First-principles data

Calculations on SrAu5Zn (space group I-4m2) with r2SCAN yield a root-mean-square Fermi velocity of 7.35 10⁵ m/s, a plasma frequency along a of 5.04 eV, a plasma frequency along b of 5.04 eV and a plasma frequency along c of 4.18 eV. With phonons at Γ and the response to a field (r2SCAN+rVV10), we obtain for Ag₂SiS₃ (space group P2₁/c) a static permittivity, as AMSET was given it of 10.3 and a polar phonon's effective energy of 15 meV. Calculations on Sc₂OsIr (331) (space group Fm3̄m) with r2SCAN yield a surface energy of 2.44 J/m². Calculations on Ta₂NbB₂ (space group P4/mbm) with r2SCAN yield a density of 12.57 g/cm³, an energy above competing phases of 6 meV/atom, a cohesive energy of 7.67 eV/atom and a states at Fermi level of 0.24 per eV per atom. Calculations on Ti₂WGa (space group Fm3̄m) with r2SCAN yield a density of 9.28 g/cm³, an energy above competing phases of 82 meV/atom, a cohesive energy of 5.33 eV/atom and a states at Fermi level of 0.65 per eV per atom. With HSE06, we obtain for Ra₄Zr₃TiO₁₂ (space group P4/mmm) an energy of formation of -3.26 eV per atom. With r2SCANh, of the electrons alone, at long wavelengths, we obtain for NaGaGe₂O₆ pyroxene a birefringence of 0.017 and a refractive index of 1.777. With a model fitted to full electron-phonon transport (PBEsol, on bands fitted to HSE06's, with spin-orbit coupling), we obtain for Ag₂CdSiTeS₃ (space group Cm) a best power factor with holes, as a mean over directions, by a model fitted to full matrix elements of 8.2 μW/(cm K²) and a best power factor with electrons, as a mean over directions, by a model fitted to full matrix elements of 5.6 μW/(cm K²). Calculations on the (010) facet of huanzalaite (magnesium tungstate) with r2SCAN yield an ionization potential of 7.31 eV. Calculations on Chevrel-phase Mo₃Te₄ with r2SCAN yield a shear modulus of 15 GPa and a Young's modulus of 39 GPa. Calculations on the (10-1) surface of BiSc3S6 (space group P21/m) with r2SCAN+rVV10 yield a surface energy of 0.64 J/m². Calculations on the (10-11) surface of Sc2ZrCo9 (space group R-3m) with r2SCAN yield a work function of 3.40 eV. Calculations on Ni₃RuSi₄ (space group Pm) with G₀W₀@r2SCAN yield a lifetime of electrons at 2 eV by G0W0 of 9.4 fs, an inelastic mean free path of electrons at 2 eV by G0W0 of 5.4 nm, an inelastic mean free path of electrons at 5 eV by G0W0 of 1.8 nm, a lifetime of holes at 2 eV by G0W0 of 9.5 fs and an inelastic mean free path of holes at 2 eV by G0W0 of 1.1 nm. With TASK, we obtain for SnS2 (space group R-3m) a calculated band gap of 1.91 eV. As measured, SnS2 (2H) has a band gap of 2.18 eV. With r2SCAN, we obtain for MoIr₂ (space group Pnma) a bulk modulus of 350 GPa. Calculations on Ni₅Os₂ (100) (space group C2/c) (treated as non-magnetic) with r2SCAN yield a surface energy of 2.65 J/m². With r2SCAN, we obtain for Mg₂ZnO₃ (space group Immm) a density of 4.77 g/cm³, an energy above competing phases of 30 meV/atom and a cohesive energy of 4.73 eV/atom. With r2SCAN, we obtain for WMo₅ (space group Cmmm) a coherence length without defects in r2SCAN of 2482 nm, a London penetration depth without defects in r2SCAN of 29 nm, a product of λ and the phonons' mean square energy in r2SCAN of 221 meV² and a logarithmic mean energy of the phonons that couple in r2SCAN of 22.4 meV. With DD-r2SCANH with spin-orbit coupling, we obtain for MgZn₂Se₃ (space group Cmc2₁) an excess of the least direct gap over the band gap by DD-r2SCANH of 0.00 eV. Calculations on K6CoSe4 (space group P63mc) with r2SCAN yield a density of 2.87 g/cm³, an energy above competing phases of -4 meV/atom and a cohesive energy of 2.99 eV/atom. With r2SCAN+U, we obtain for FeVMoO₇ (space group P1̄) (remark: without LO-TO splitting) a top optical phonon of 1003 cm⁻¹. Experimentally, it has a highest zone-centre phonon of 979 cm⁻¹ (powder, FT-Raman spectroscopy). With r2SCAN+U, we obtain for orthorhombic chromium molybdate (space group Pbcn) a shear modulus of 34 GPa and a Young's modulus of 81 GPa. Calculations on V₂BC (space group Cmcm) with isotropic Eliashberg theory in r2SCAN yield a superconducting temperature by isotropic Eliashberg theory of 5.4 K. With r2SCAN+rVV10, we obtain for sphalerite-type cadmium selenide a net moment of 0.00 μB per atom. Calculations on TaNb₅C₄ (space group C2/m) with r2SCAN yield a volume of 13.0 Å³ per atom. Calculations on chalcopyrite silver aluminum telluride (start: r²SCAN) with GW (G₀W₀@r2SCAN) yield a calculated band gap of 2.37 eV. Measurements on it find a band gap of 2.27 eV (chalcopyrite, 300 K). With derived from AMSET without the carriers' screening of phonons (r2SCAN's bands fitted to HSE06's, with spin-orbit coupling), and from the phonons' Boltzmann equation (r2SCAN+rVV10), we obtain for rhombohedral zinc indium sulfide a peak figure of merit with electrons at 600 K for the lattice scaled from 300 K of 0.091. Calculations on HfZrTi₂Sb₂ (110) (space group I4mm) with PBEsol yield a work function of 3.41 eV. Calculations on beta-strontium orthosilicate (space group P2₁/c) with r2SCAN yield a lattice thermal conductivity in r2SCAN at 300 K in the best direction of 2.28 W/(m K). Calculations on Sr₄Pd₃Hg (space group Pmm2) with r2SCAN yield a net moment of 0.00 μB per atom. With r2SCAN, we obtain for V-phase Nb₄Ni₄Si₇ a net moment of 0.00 μB per atom. Calculations on Ca₂V₃O₈ (space group C2/m) (gap: HSE06, wavelength: 589, thickness: 50) with r2SCAN+U with independent particles and HSE06's gap, at long wavelengths yield a long-wave refractive index by independent particles of 2.13 and a long-wave birefringence by independent particles of 0.335.